Calculated properties

PBEsol+D3(BJ) gives MgZn2CdTeSSe2 (space group Pm, monoclinic) a cell volume per atom of 24.4 A^3/atom.

HSE06 gives Lu10PN (space group P2/m, monoclinic) a cell volume per atom of 26.8 A^3/atom.

LDA gives Lu2S2Te (space group P-3m1, trigonal) a cell volume per atom of 23.5 A^3/atom.

Measurements on unstrained Au (Fm-3m) find a volume of 16.88 Å³/atom (293 K, diffraction). EAM (force field) gives fcc gold (uniaxially strained by +1.5% along [001]) a cell volume per atom of 16.9 A^3/atom.

LDA gives Al2BP2As (space group P3m1, trigonal) ((0001) plane strained biaxially by +0.5%) a cell volume per atom of 18.1 A^3/atom.

r2SCAN+SOC gives Cu2HgSnS4 (space group I-42m, tetragonal) ((001) plane strained biaxially by +1.5%) a cell volume per atom of 21.5 A^3/atom.

HSE06 gives Sn3Ge2 (space group Imm2) (at 2 GPa) a cell volume per atom of 29.0 A^3/atom.

PBEsol predicts that InAl2P2Sb (space group P3m1, trigonal) has a cell volume per atom of 24.5 A^3/atom.

PET-OMat-S (machine-learned potential) predicts that ScRh2PtB (space group P4/mmm, tetragonal) has a cell volume per atom of 14.3 A^3/atom.

PET-OMat-S (machine-learned potential) predicts that Fe5S4 (space group I4/m, tetragonal) (remark: doubtful: it relaxed to a cell whose proportions differ from the given one's by over 8%) has a cell volume per atom of 13.1 A^3/atom.

AM05 predicts that KAuBr2 (space group P6_3/mmc, hexagonal) has a cell volume per atom of 46.8 A^3/atom.

rMS-RPBEl predicts that Ti5Si (space group R32) has a cell volume per atom of 16.4 A^3/atom.

PET-OMat-S+D3(BJ) (machine-learned potential) gives MgZn2Cl6 (space group C2/m) a cell volume per atom of 21.5 A^3/atom.

HSEsol gives BaMnAs (space group P4/nmm, tetragonal) (remark: doubtful: it relaxed to a cell whose proportions differ from the given one's by over 8%) a cell volume per atom of 29.8 A^3/atom.

Experiment gives Au3Cu (Pm-3m) a volume of 15.58 Å³/atom (diffraction). r2SCAN gives Au3Cu (space group Pm-3m) a cell volume per atom of 16.1 A^3/atom.

In the lab, CdSO4 (Pmn21) shows a volume of 12.12 Å³/atom (diffraction). LDA predicts that alpha-cadmium sulfate has a cell volume per atom of 11.6 A^3/atom.

r2SCAN predicts that zirconium diselenide (ZrSe2) (space group Pbca, orthorhombic) has a cell volume per atom of 23.2 A^3/atom.

In experiments on BN (F-43m), the volume is 5.91 Å³/atom (diffraction). r2SCAN+rVV10 gives r-boron nitride a cell volume per atom of 8.7 A^3/atom.

When SrF2 (Fm-3m) is measured, the volume is 16.26 Å³/atom (diffraction). PET-OMat-S (machine-learned potential) predicts that Ni2In-type SrF2 (space group P63/mmc) has a cell volume per atom of 14.8 A^3/atom.

r2SCAN gives Ba2RuRhGe2 (space group P-4m2) (+1% uniaxial strain along [100]) a cell volume per atom of 29.3 A^3/atom.

PET-OMAD-S (machine-learned potential) predicts that TiNbVBi (space group I4/mmm, tetragonal) ((100) plane strained biaxially by +0.5%) has a cell volume per atom of 17.9 A^3/atom.

MACE-MPA-0 (machine-learned potential) gives Ba2Cd2As2O (space group I4/mmm) a cell volume per atom of 26.3 A^3/atom.

r2SCAN+rVV10 predicts that LaCoAl5 (space group P4/mmm, tetragonal) (at a pressure of 4.5 GPa) has a cell volume per atom of 17.5 A^3/atom.

HSE06 gives Ti3Mn3IrRh2Sn3 (space group Imm2, orthorhombic) a cell volume per atom of 14.7 A^3/atom.

SOGGA predicts that MgZrZn2 (space group P4/mmm, tetragonal) has a cell volume per atom of 17.2 A^3/atom.

HSE06 predicts that Au2MgSiTe4 (space group I-4, tetragonal) has a cell volume per atom of 30.5 A^3/atom.

PBEsol predicts that BeCdSn2SbAs3 (space group Cm) (-3.6% biaxial strain in the (001) plane) has a cell volume per atom of 25.2 A^3/atom.

rev-vdW-DF2 predicts that Cs2SrCaAs2 (space group P-4m2, tetragonal) has a cell volume per atom of 39.7 A^3/atom.

vdW-DF2 predicts that SrPdSb (space group Cmcm, orthorhombic) has a cell volume per atom of 30.0 A^3/atom.

PBEsol predicts that RuCu2Ag (space group F-43m, cubic) has a cell volume per atom of 13.6 A^3/atom.

SOGGA11 gives MgPtPd2 (space group P4/mmm) a cell volume per atom of 15.5 A^3/atom.

PBEsol predicts that PdAuO2 (space group C2/m, monoclinic) has a cell volume per atom of 13.7 A^3/atom.